Calculated properties

| Crystal | Symmetry | System | Functional | Remark | Result | experiment |
|---|---|---|---|---|---|---|
| LiCaFeO3 | C2, monoclinic | - | DFT (PBEsol) | doubtful: it relaxed to a cell whose proportions differ from the given one's by over 8% | calculated band-gap energy 0.64 eV | - |
| strontium indate (SrIn2O4) | Ama2, orthorhombic | -0.75% biaxial strain in the (001) plane | PET-OMAD-S+D3(BJ) (machine-learned potential) | - | volume per atom 16.7 A^3/atom | unstrained SrIn2O4 (Pnma): volume = 13.10 Å³/atom (diffraction) |
| PtNi2CuTi4 | P4mm | - | vdW-DF-cx | doubtful: it includes the strain energy of another functional's geometry | formation energy per atom -0.41 eV per atom | - |
| Cs2ThCl6 | Fm-3m, cubic | - | hybrid DFT (HSE06) | - | density 3.535 g cm⁻³; average nearest-neighbor distance ⟨dNN⟩ 2.947 Å; length of lattice vector a 11.01 Å; first-shell ⟨d⟩ at the Cl site 2.677 Å | - |
| MnBi2O6 | P-31m, trigonal | - | PET-OMat-S (machine-learned potential) | not the ground state | B0 90 GPa | - |
| zinc-blende MgSe | F-43m | -3% biaxial strain in the (001) plane | DFT (r2SCAN) | - | volume per atom 25.6 A^3/atom | - |
| Ti2Fe2Ir2SnAl | P-4m2, tetragonal | -3% uniaxial strain along [110] | DFT (PBEsol) | - | magnetic moment 0.12 Bohr magnetons per atom | - |
| LiCaLuF6 | P3 | +1.6% uniaxial strain along [1-100] | DFT (r2SCAN) | - | volume per atom 11.2 A^3/atom | - |
| NaLiTlPO4 | I-4, tetragonal | - | DFT (r2SCAN) | - | calculated band-gap energy 4.09 eV | - |
| BaRu2Ge2 | Fddd, orthorhombic | at 3 GPa | DFT (PBEsol) | - | density of states within about 0.2 eV of the Fermi energy 0.278 states/eV per atom | - |
| CrMn2I6 | C2/m | - | r2SCAN+rVV10 | - | minimum distance from Mn to its nearest neighbors 2.888 Å; first-shell Mn bond distance (max.) 2.932 Å | - |
| Hf5Fe4Ga | P4/mmm, tetragonal | - | DFT (PBEsol) | - | length of lattice vector a 3.112 Å; length of lattice vector c 15.93 Å; density 12.76 g cm⁻³; average nearest-neighbor distance ⟨dNN⟩ 2.691 Å | - |
| AgCu2PTe4 | I-42m, tetragonal | - | DFT (r2SCAN) | - | formation energy per atom -0.04 eV per atom | - |
| CsCdInCl6 | P312 | - | optPBE-vdW | - | B0 18 GPa | - |
| RbLi2BrCl2 | Immm | +1.6% uniaxial strain along [010] | DFT (r2SCAN) | - | strain energy per atom 0.432 meV/atom; uniaxial stress σ (positive in tension) 0.352 GPa | - |
| LaFeGa5 | P4/mmm, tetragonal | - | DFT (r2SCAN) | not the ground state; doubtful | density of states within about 0.2 eV of the Fermi energy 0.464 states/eV per atom | - |
| NiCuAsO | P4/nmm | - | DFT (PBEsol) | - | formation energy per atom -0.31 eV per atom | - |
| MgPdGa | I4mm, tetragonal | - | DFT (r2SCAN) | - | volume per atom 15.9 A^3/atom | - |
| MnPtCu2 | P4/mmm, tetragonal | at 2.5 GPa | HISS | - | density of states within about 0.2 eV of the Fermi energy 0.150 states/eV per atom; spin polarization P close to the Fermi level -2.97 %; largest on-site spin moment 4.410 μ_B | - |
| Ti4C3Bi | R-3m, rhombohedral | - | PET-OMAD-S (machine-learned potential) | - | volume per atom 12.7 A^3/atom | - |
| C6H4Br2S | P21/c, monoclinic | - | RS-DDH | - | calculated Eg (direct) 4.627 eV | - |
| pyrite-type GeN2 | Pa-3, cubic | - | N12-SX | - | calculated Eg (direct) 4.524 eV; 50th-percentile optical transition energy 10.04 eV | - |
| Ni2RuAl4 | R3m, rhombohedral | - | DFT (r2SCAN) | - | formation energy per atom -0.20 eV per atom | - |
| Ge2Si11C | Imm2, orthorhombic | +2.4% biaxial strain in the (100) plane | DFT (PBEsol) | - | volume per atom 19.3 A^3/atom | - |